DFT results

Task: estimate the PBE result for NiGd (No. 63).
Answer: net magnetization 3.6 μB per atom
When NiGd (Cmcm) is measured, the saturation moment per atom is 3.6 μB (orthorhombic CrB type, earlier magnetization measurement).

Q: What does PET-OMat-S (machine-learned potential) give for AlCu2Co (No. 160)?
A: The Hill-averaged shear modulus GH is 50.52 GPa, the modulus of elasticity (Hill average) is 134.8 GPa, the elastic stiffness coefficient c11 is 213.3 GPa, the elastic stiffness coefficient c12 is 100.7 GPa, the elastic stiffness coefficient c13 is 84.53 GPa and the elastic stiffness coefficient c33 is 251.9 GPa.

Q: What does PBE give for GaNi2Y (No. 62)?
A: The formation energy is -0.5 eV atom⁻¹.

Q: What does PET-OMat-S (machine-learned potential) give for Co2Mn2N (No. 123) (biaxial ε∥ = -1%, (110) plane)?
A: The cell volume per atom is 11 Å³/atom.